Crystal	Space group	Case	Method	Remark	Result	expt.
orthorhombic Mn-Fe-Ni compound MnFe8Ni3	Pmmm	-	PBEsol	-	magnetic moment per atom 2.09 μB/atom	-
monoclinic C6H8As8S8	C2/m	pressure: 3 GPa	rVV10	doubtful: the cells may differ in a second way, such as a distortion that only some of them made, so their differences needn't come from the stated change	D(E) averaged from about 0.4 eV below to about 0.4 eV above EF 0.278 states/eV per atom	-
tetragonal palladium tantalum oxide PdTa2O6	P4_2/mnm	-	PET-OMat-S (machine-learned potential)	-	volume per atom 12.4 Å³ per atom	-
CuInSn2O6	R3	+1% uniaxial strain along [11-20]	MACE-MPA-0 (machine-learned potential)	-	strain energy per atom 0.652 meV atom⁻¹; uniaxial stress σ (positive in tension) 1.647 GPa	-
tetragonal niobium(IV) oxide	I4_1/a	-	MACE-MPA-0 (machine-learned potential)	-	volume per atom 12.2 Å³ per atom	-
trigonal Sb4TeSe3Cl4	P3m1	-	PET-OMAD-S+D3(BJ) (machine-learned potential)	-	formation energy -0.52 eV atom⁻¹	-
LiH3N3C3O3Cl	R3m	-	PBEsol	-	elastic stiffness coefficient c33 17.84 GPa; elastic stiffness coefficient c44 1.77 GPa; VRH Poisson's ratio 0.370	-
α-PbO	P4/nmm	+6.75% shear strain between [100] and [001]	vdW-DF-cx	-	strain energy per atom 4.998 meV atom⁻¹; σ_shear 1.177 GPa	-
Zn3Ga2Se6	R3	+2% biaxial strain in the (10-10) plane	LDA (VWN)	-	CBM effective mass 0.11 mₑ	-
trigonal Co-Au-Cu-Sn compound CoAuCu4Sn6	P-3m1	pressure: 20 GPa	SevenNet-l3i5 (machine-learned potential)	-	volume per atom 16.7 Å³ per atom	-
cubic Ta-Ti-Rh-Cu compound Ta3TiRh4Cu16	P-43m	pressure: 4 GPa	r2SCAN	-	D(E) averaged from about 0.4 eV below to about 0.4 eV above EF 0.443 states/eV per atom	-
triclinic C7H6ClNO4S	P-1	-0.5% [001] uniaxial strain	r2SCAN+D3(BJ)	-	uniaxial stress σ (positive in tension) -0.103 GPa	-
tetragonal Co-Pd compound CoPd	P4/mmm	-	PBEsol	-	density 10.84 g cm⁻³; ⟨dNN⟩ 2.612 Å; unit-cell parameter a 2.625 Å; cell length c 3.676 Å; mean bond length between the Co site and its 12 nearest neighbours 2.616 Å	-
orthorhombic lead ruthenium oxide PbRuO3	Pnma	-	LDA	-	computed band gap Eg 0.00 eV	-
triclinic C10H24Cu2N4O8	P-1	pressure: 2 GPa	LDA+U	not the ground state	maximum local spin moment 0.604 μ_B	-
tetragonal Os-Fe-Ga compound Os4FeGa5	P4/mmm	+1.6% (110) biaxial strain	PET-OMat-S (machine-learned potential)	-	strain energy per atom 6.857 meV atom⁻¹; ⟨σ∥⟩ (tension positive) 4.709 GPa	-
orthorhombic ruthenium iridium oxide RuIrO4	Cmmm	+3% [010] uniaxial strain	r2SCAN	-	unit-cell parameter a 6.540 Å; b 6.358 Å; cell length c 3.117 Å; density 9.155 g cm⁻³; ⟨dNN⟩ 1.973 Å; minimum first-shell distance around Ru 1.978 Å	-
LiSr2AgO4	P4/mmm	-	PBEsol	-	lowest Γ-point phonon frequency excluding acoustic modes (imaginary reported as negative) 98.93 cm⁻¹	-
ZrMoN2	P-6	-	TPSS	-	D(E) averaged from about 0.4 eV below to about 0.4 eV above EF 0.214 states/eV per atom	-
cubic Cr-Sn compound Cr3Sn	Pm-3n	fixed Mo3Sn cell	PBEsol	-	D(E) averaged from about 0.2 eV below to about 0.2 eV above EF 1.267 states/eV per atom; maximum local spin moment 0.000 μ_B	-
Ni3PdPt4Pb4	I4mm	-	r2SCAN	-	unit-cell parameter a 5.652 Å; cell length c 13.34 Å; density 14.74 g cm⁻³; ⟨dNN⟩ 2.662 Å; minimum first-shell distance around Pb 2.697 Å; longest Pb bond length in the first coordination shell 3.007 Å	-
hexagonal silver indium aluminum oxide AgInAl2O4	P-6m2	-	r2SCAN	-	formation energy -2.33 eV atom⁻¹	-
orthorhombic BaSrAg2BiSb	Imm2	-	PBEsol	-	volume per atom 29.8 Å³ per atom	-
orthorhombic lanthanum lutetium iridium telluride LaLu5IrTe2	Amm2	-	PET-MAD-S 1.6 (machine-learned potential)	-	formation energy -0.86 eV atom⁻¹	-
CuAlF6	P-3	-	PBEsol	doubtful	directionally averaged hole effective mass (harmonic mean) 6.052 mₑ; maximum local spin moment 0.926 μ_B; configurational energy (R-3 ordering taken as zero) -37.74 meV atom⁻¹	-
orthorhombic Sr-Ag-Al-In compound Sr12Ag2AlIn	Cmmm	-	optB88-vdW	-	computed band gap Eg 0.00 eV	-
tetragonal magnesium germanium diarsenide	I-42d	-1.2% (100) biaxial strain	r2SCAN	-	volume per atom 24.3 Å³ per atom	-
rhombohedral calcium vanadium oxide Ca3V2O6	R-3c	-	r2SCAN	-	magnetic moment per atom 0.36 μB/atom	-
LaYRh2In4	C2/m	at 4.5 GPa	optB88-vdW	-	D(E) averaged from about 0.4 eV below to about 0.4 eV above EF 0.503 states/eV per atom	-
dry ice (carbon dioxide)	-	pressure: 1.5 GPa	rVV10	-	volume per atom 12.5 Å³ per atom	CO2 (Pa-3) at ambient pressure: volume = 14.82 Å³/atom (150 K, diffraction)
GeO2	C2/m	+0.5% uniaxial strain along [001]	DD-RSH-CAM+SOC	-	computed band gap Eg 9.43 eV	unstrained GeO2 (rutile, P42/mnm): band gap = 4.68 eV
monoclinic sodium lanthanum scandium telluride Na2LaScTe4	P2/m	-	mBEEF	-	directionally averaged hole effective mass (harmonic mean) 0.458 mₑ	-